Simulation summary

We ran PBEsol on Fe4PtMn3 (space group #12) (on the lattice of Fe4PtPd3) (remark: doubtful: the run may have ended in a false, metastable or unconverged electronic or spin state) and found that its net magnetization is 2.51 μB per atom.
We ran r2SCAN on BaSrScRuO6 (space group #216) (remark: not the ground state) and found that its net magnetization is 0.30 μB per atom.
We ran r2SCAN on Fe3Cd2B2 (space group #65) and found that its net magnetization is 0.75 μB per atom.
We ran r2SCAN on Mg2NiO3 (space group #71) and found that its net magnetization is 0.00 μB per atom.
When FeIr2 (space group P21/m) is calculated with PBEsol, the net magnetization is 0.00 μB per atom.
We ran HSE06 on CoCr2Se4 (space group #12) (+1.5% biaxial strain in the (001) plane) and found that its net magnetization is 1.00 μB per atom.
We ran HSEsol on MnGa2SbO8 (space group #65) (at 5 GPa) and found that its net magnetization is 0.17 μB per atom.
When antifluorite K2ReCl6 (space group Fm-3m) (+3% uniaxial strain along [001]) is calculated with PBEsol0 (remark: not the ground state), the net magnetization is 0.33 μB per atom.
When ReOF4 (space group #15) is calculated with r2SCAN+rVV10, the net magnetization is 0.17 μB per atom.
We ran HSE06 on La2MnZnAs2O2 (space group P-4m2) and found that its net magnetization is 0.00 μB per atom.
When MnRu3Al2 (space group #123) is calculated with SCAN (remark: not the ground state), the net magnetization is 0.38 μB per atom.
In the lab, FeCo2Sn (Fm-3m) shows a saturation moment per atom of 1.295 μB (film, 5 K, magnetometry). When FeCo2Sn (space group #123) (-1.6% biaxial strain in the (001) plane) is calculated with r2SCAN, the net magnetization is 1.47 μB per atom.
When VHf3S4Te4 (space group P3m1) (+1.2% shear strain between [11-20] and [0001]) is calculated with HSE06, the net magnetization is 0.14 μB per atom.
When Ni7Cu2 (space group #12) is calculated with AM05, the net magnetization is 0.39 μB per atom.
We ran HSE06 on USbBi (space group P4/nmm) (+3.6% biaxial strain in the (001) plane) and found that its net magnetization is 0.00 μB per atom.
We ran HSE06 on TiTaO4 (space group #18) and found that its net magnetization is 0.17 μB per atom.
We ran PBEsol on TiAlCr2N4 (space group #25) (at 4.5 GPa) and found that its net magnetization is 0.59 μB per atom.
In experiments on FeBr2 (P-3m1), the saturation moment per atom is 1.416 μB (in a saturating field, 4.2 K, magnetization above the metamagnetic transition at 3.15 T). We ran HSE06 on CdI2-type FeBr2 (spins parallel) and found that its net magnetization is 1.33 μB per atom.
When Ca2MnN3 (space group #2) is calculated with WC, the net magnetization is 0.00 μB per atom.
We ran PBEsol on Co5Ni3 (space group #65) (+2.25% uniaxial strain along [100], other dimensions held) and found that its net magnetization is 1.27 μB per atom.
When NdS3 (space group #63) (at 2 GPa) is calculated with BEEF-vdW, the net magnetization is 0.73 μB per atom.
We ran HSE06 on Ca2MnCl6 (space group R-3) and found that its net magnetization is 0.56 μB per atom.
When Ta2Fe3Ni4 (space group C2/m) (on the lattice of V2Fe3Ni4) is calculated with PBEsol, the net magnetization is 0.44 μB per atom.
When ReFe2Si (space group #225) is calculated with PBEsol, the net magnetization is 0.65 μB per atom.
We ran HSE06 on MgMn2NbO6 (space group #1) and found that its net magnetization is 0.10 μB per atom.
We ran HSE06 on FeCo9Ni2 (space group #156) and found that its net magnetization is 1.88 μB per atom.
We ran r2SCAN on TiCoIrAg (space group P4222) (remark: doubtful) and found that its net magnetization is 0.25 μB per atom.
When MnFe6Ge6 (space group #191) (+1% uniaxial strain along [11-20]) is calculated with r2SCAN, the net magnetization is 1.31 μB per atom.
We ran r2SCAN on Co4Ag3Al (space group Cm) (spins ferromagnetic) and found that its net magnetization is 0.88 μB per atom.
When CeZnPO (space group R-3m) is calculated with r2SCAN, the net magnetization is 0.25 μB per atom.
When UAu2Sn (space group #166) (+0.75% uniaxial strain along [1-100]) is calculated with r2SCAN, the net magnetization is 0.00 μB per atom.
When CeCuIn2 (space group #63) is calculated with PBEsol, the net magnetization is 0.22 μB per atom.